Computed values

In experiments on NbMn2 (P63/mmc), a = 4.891, c = 7.969 Å (MgZn2 type (C14)).
Q: What does PBEsol give for NbMn2 (P63/mmc, No. 194)?
A: The lattice constant a is 4.755 Å and the lattice constant c is 7.794 Å.

In the lab, Y2Ti2O7 (Fd-3m) shows a = 10.099 Å (293 K, diffraction).
Task: estimate the vdW-DF3-opt2 result for pyrochlore Y2Ti2O7 (Fd-3m, No. 227).
Answer: lattice constant a 10.093 Å

Task: estimate the MS2 result for KCN (Pmmn) (remark: in the model cell's axes, which needn't be the real crystal's).
Answer: elastic constant C11 27.2 GPa, elastic constant C12 3.6 GPa, elastic constant C13 19.2 GPa, elastic constant C33 39.0 GPa, elastic constant C44 2.2 GPa and elastic constant C66 4.8 GPa

As measured, InN (P63mc) has a = 3.533, c = 5.692 Å.
Q: What does PBE give for wurtzite InN (P63mc)?
A: The lattice constant c is 5.787 Å.

Q: What does PBE+D3 give for Pb7O4(BO3)Br3 (C2/c, No. 15)?
A: The lattice constant a is 16.266 Å, the lattice constant b is 8.986 Å, the lattice constant c is 21.399 Å and the cell angle β is 96.94 degrees.

Q: What does rev-vdW-DF2 give for Rb2In2(Te4O10)(TeO3)2 (P-1, No. 2)?
A: The lattice constant a is 5.794 Å, the lattice constant b is 7.594 Å, the lattice constant c is 11.130 Å, the cell angle α is 79.90 degrees, the cell angle β is 89.32 degrees and the cell angle γ is 69.81 degrees.

Experimentally, BaSnO3 (Pm-3m) has an electronic permittivity of 3.39 (cubic perovskite, single crystal, melt-grown, ellipsometry).
Q: What does HSE06+D3 give for cubic BaSnO3?
A: The electronic permittivity is 4.05.

In the lab, HoPt2 (Fd-3m) shows a volume of 18.23 Å³/atom (diffraction).
Q: What does vdW-DF-cx give for HoPt2 (Fd-3m, No. 227)?
A: The volume is 18.1 Å³ per atom.